| compound | space group | system | theory | remark | result | observed |
|---|---|---|---|---|---|---|
| orthorhombic KAlO2 | Pna21, No. 33 | - | HSE06 hybrid DFT | - | mass density 2.780 g/cc; mean nearest-neighbor separation 2.002 Å; lattice constant a 5.531 Å; b-axis length 7.683 Å; lattice constant c 5.514 Å; average K-site bond length (4 nearest neighbors) 2.745 Å | - |
| rhombohedral InGaAsP | R3m, No. 160 | - | HSE06 hybrid DFT | - | energy relative to the composition-weighted average of InGaP2 and InGaAs2 in their R-3m forms 16.52 meV per atom | - |
| In4NAs3 | Amm2 | - | r2SCAN meta-GGA | - | mass density 5.836 g/cc; mean nearest-neighbor separation 2.413 Å; lattice constant a 4.108 Å; b-axis length 8.283 Å; lattice constant c 11.68 Å; average As-site bond length (4 nearest neighbors) 2.615 Å | - |
| orthorhombic TiNb2Al9 | Fmmm, No. 69 | pressure: 5 GPa | r²SCAN+SOC | - | volume per atom 15 Å^3/atom | - |
| tetragonal RuRh2Pt | P4/mmm, No. 123 | - | HSE06 hybrid DFT | - | mean density of states in a window of roughly ±0.2 eV centred on E_F 0.704 states/eV per atom; mean Fermi speed 6.896 10⁵ m/s | - |
| rhombohedral BaSbO3 | R-3, No. 148 | - | DFT-LDA | - | volume per atom 15 Å^3/atom | - |
| hexagonal CoNi5 | P-6m2, No. 187 | - | DFT-LDA | - | mean density of states in a window of roughly ±0.2 eV centred on E_F 1.554 states/eV per atom; degree of spin polarisation around E_F -78.49 %; maximum local spin moment 1.588 μ_B | - |
| monoclinic ZrZn5 | P2/m, No. 10 | - | WC | - | mean density of states in a window of roughly ±0.4 eV centred on E_F 0.395 states/eV per atom | - |
| rhombohedral HgSnAsSb | R3m, No. 160 | - | PET-OMat-S (machine-learned potential) | - | lowest optical phonon frequency at Γ (imaginary shown as negative) 29.26 cm⁻¹ | - |
| tetragonal RuZnGa2 | P4/mmm, No. 123 | - | r2SCAN meta-GGA | doubtful: it relaxed to a cell whose proportions differ from the given one's by over 8% | lowest optical phonon frequency at Γ (imaginary shown as negative) 103.7 cm⁻¹ | - |
| tetragonal MoCuNi2 | I4/mmm, No. 139 | - | rev-vdW-DF2 | - | mean density of states in a window of roughly ±0.2 eV centred on E_F 1.181 states/eV per atom; mean Fermi speed 1.885 10⁵ m/s | - |
| ferroelectric orthorhombic HfO2 | - | -1% strain applied along the [010] axis | DFT (PBEsol) | without LO-TO splitting | maximum zone-center phonon frequency (no LO-TO splitting) 744 cm⁻¹ | unstrained HfO2 (P21/c): highest zone-centre phonon = 773 cm⁻¹ (Raman scattering) |
| tetragonal HfV2In4 | I4/mmm, No. 139 | - | HSE03+SOC | - | volume per atom 19 Å^3/atom | - |
| Sr2Ir3Rh | R-3m | - | r2SCAN meta-GGA | - | mean density of states in a window of roughly ±0.2 eV centred on E_F 0.906 states/eV per atom; polarization-averaged intraband plasma energy 3.708 eV; bare in-plane plasma frequency ω_p,ab 3.930 eV; bare c-axis plasma frequency ω_p,c 3.218 eV; ρ × λ (directional average) 13.52 10⁻¹⁶ Ω m²; basal-plane ρλ 11.94 10⁻¹⁶ Ω m² | - |
| rhombohedral SrCu3 | R-3m, No. 166 | - | r²SCAN+SOC | - | volume per atom 20 Å^3/atom | - |
| cubic Co3MgC | Pm-3m, No. 221 | in the Co3ZnC lattice | DFT-LDA | - | mean density of states in a window of roughly ±0.2 eV centred on E_F 0.868 states/eV per atom; degree of spin polarisation around E_F -22.01 %; maximum local spin moment 0.266 μ_B | - |
| CsKPt3Se4 | Fmm2 | - | revTPSS | doubtful | conduction-band effective mass 0.80 m_0 | - |
| monoclinic BaSiSe3 | C2/m, No. 12 | - | r2SCAN meta-GGA | - | conduction-band effective mass 0.73 m_0 | - |
| Te2SbAsI2 | Pm | - | SevenNet-l3i5+D3(BJ) (machine-learned potential) | - | volume per atom 34 Å^3/atom | - |
| trigonal MgAl2Ge2 | P-3m1, No. 164 | - | PBEsol+SOC | - | mean density of states in a window of roughly ±0.2 eV centred on E_F 0.178 states/eV per atom | - |
| orthorhombic ZnGeO3 | Pmma, No. 51 | - | r2SCAN meta-GGA | doubtful: it includes the strain energy of another functional's geometry | formation energy -1.7 eV atom⁻¹ | - |
| trigonal BaPtBiO6 | P312, No. 149 | -1% strain applied along the [11-20] axis | MACE-MPA-0 (machine-learned potential) | - | lowest optical phonon frequency at Γ (imaginary shown as negative) 73.70 cm⁻¹ | - |
| rhombohedral Mg2Hg2ZnS5 | R3m, No. 160 | ε_biax = -0.75% in the (11-20) plane | HSE06 hybrid DFT | - | calculated bandgap 1.5 eV | - |
| ScInN2 | P-4m2 | - | DFT (PBEsol) | - | volume per atom 15 Å^3/atom | - |
| orthorhombic perovskite LaYO3 | - | - | HSE06 hybrid DFT | - | calculated bandgap 6.3 eV | - |
| WTa2Mo6 | P-31m | - | PET-OMat-S (machine-learned potential) | - | lowest optical phonon frequency at Γ (imaginary shown as negative) 115.7 cm⁻¹ | - |
| tetragonal Y6Co4NiPd | I4/mmm, No. 139 | +1.2% strain applied along the [100] axis | HSE06 hybrid DFT | - | volume per atom 21 Å^3/atom | - |
| MgRu2B2 | P4/mbm | - | vdW-DF3-opt2 | - | volume per atom 11 Å^3/atom | - |
| tetragonal CuAu2AsSe4 | I-42m, No. 121 | - | MACE-MPA-0 (machine-learned potential) | - | volume per atom 25 Å^3/atom | - |
| cubic HfZrMoRh | F-43m, No. 216 | - | HSE06 hybrid DFT | - | mean density of states in a window of roughly ±0.2 eV centred on E_F 0.499 states/eV per atom; mean Fermi speed 5.804 10⁵ m/s; Voigt–Reuss–Hill shear modulus 83.45 GPa; Young's modulus (Voigt–Reuss–Hill average) 216.9 GPa; C11 352.4 GPa; C12 94.70 GPa | - |
| triclinic Cs2K2AgAuSb2 | P-1, No. 2 | - | HLE16 | - | calculated bandgap 1.8 eV | - |
| tetragonal ordered Hg0.25Cd0.75S | P-4m2, No. 115 | - | DFT (PBEsol) | - | lowest optical phonon frequency at Γ (imaginary shown as negative) 30.30 cm⁻¹; directionally averaged lattice thermal conductivity κ_L at 300 K 2.567 W/m-K; κ_lat ⊥ c at 300 K 3.039 W/m-K; lattice thermal conductivity κ_L along c at 300 K 1.624 W/m-K; lattice thermal conductivity (κ_xx + κ_yy + κ_zz)/3 at 300 K with one isotope per element 2.618 W/m-K | - |